Computed values

Calculations on trigonal Ga3AlAsSb3 (P3m1) (-1% biaxial strain in the (0001) plane) with DFT-r2SCAN yield an electronic density of states near the Fermi level (within about 0.2 eV) of 0.022 states/eV per atom, a strain energy per atom of 2.477 meV/atom and a mean biaxial stress (tension positive) of -1.399 GPa.
Calculations on triclinic C2H6N10O2 (P-1) (+2% biaxial strain in the (001) plane) with HSE06+D3 yield a lattice parameter a of 4.806 Å, a unit-cell edge length b of 6.144 Å, a length of lattice vector c of 6.760 Å, a theoretical density of 1.799 g/cm3, an avg. NN distance rNN of 1.208 Å and a minimum distance from O to its nearest neighbors of 1.303 Å. As measured, C2H6N10O2 (P-1) has a = 4.75, b = 5.893, c = 6.704 Å (single crystal, 153.15 K, single-crystal X-ray diffraction, on the paper's own axes).
Calculations on wurtzite ZnTe with DFT (LDA) yield a mh* (harmonic average over directions) of 0.228 m_0. In experiments on ZnTe (phase not stated), the hole mass is 0.6 m_e (directional geometric average mass).
Calculations on monoclinic SnCdMg4S6 (P2/m) with DFT-HSE06 yield a formation energy of -1.2 eV/atom.
Calculations on stibnite Sb2S3 (Pnma) (+1.5% biaxial strain in the (100) plane) with r²SCAN+D3(BJ) yield an electron band mass of 0.42 m_0.
With vdW-DF2, we obtain for tetragonal Ni3Pd2CoFe6 (P4mm) a magnetization M of 1.6 μB per atom.
With DFT-PBEsol, we obtain for monoclinic PbCdAu2S3Te (Cm) (remark: without LO-TO splitting) a maximum zone-center phonon frequency (no LO-TO splitting) of 284 cm^-1.
Calculations on tetragonal C4H12Br2CuN20 (P4nc) with SevenNet-l3i5+D3(BJ) (machine-learned potential) yield an atomic volume of 11 A^3/atom.